Simulation summary

Crystal  Symmetry  Case  experimental value  Theory  V/N [Å3/atom]
ZnSnF6  R-3  -  volume = 13.55 Å³/atom (diffraction)  DFT-r2SCAN  13.3
SiP2OF2  P-1, No. 2  -  -  r2SCAN+rVV10  15.9
MgCd2TeO6  R3, No. 146  -  -  DFT-HSE06  12.3
CdSbS3  P-1  -  -  r2SCAN+rVV10  23.5
AgAlCl4  Pmn2_1, No. 31  -  -  r2SCAN+rVV10  24.8
HfSe2S  P21/m  -  -  r2SCAN+D4  22.6
TlF  Fm-3m, No. 225  -  TlF (Pma2): volume = 21.63 Å³/atom (diffraction)  rev-vdW-DF2  22.0
Sr2In  I4/mmm  no spin  -  DFT-r2SCAN  41.0
GeH2  Pnma, No. 62  -  -  r2SCAN+rVV10  13.5
Ba2GaSbS5  Pnma, No. 62  -  -  r2SCAN+rVV10  26.8
ScNi4P2  P42/mnm  -  -  DFT-PBEsol  11.8
Pd3CdTl2  P6/mmm, No. 191  nonmagnetic calculation  -  DFT-r2SCAN  21.2
1T-PtS2  P-3m1, No. 164  -  volume = 18.26 Å³/atom (diffraction)  DFT-r2SCAN  20.4
T′-La2PdO4  I4/mmm  -  volume = 14.82 Å³/atom (diffraction)  DFT-r2SCAN  14.9
ScAlSe3  Cmc2_1, No. 36  -  -  rev-vdW-DF2  24.9
RhSn  P2_1/c, No. 14  -  RhSn (P213): volume = 16.90 Å³/atom (diffraction)  DFT-r2SCAN  17.2